Simulation summary

Formula & Symmetry & Case & Theory & V/N [Å3/atom] & measured \\
\hline
α-quartz SiO2 & P3221 & +2.4% biaxial strain in the (0001) plane & PBEsol & 12.5 & unstrained SiO2 (P3121): volume 12.58 Å³/atom (diffraction) \\
Ta5WN3 & Cm & - & PET-OMAD-S (machine-learned potential) & 12.9 & - \\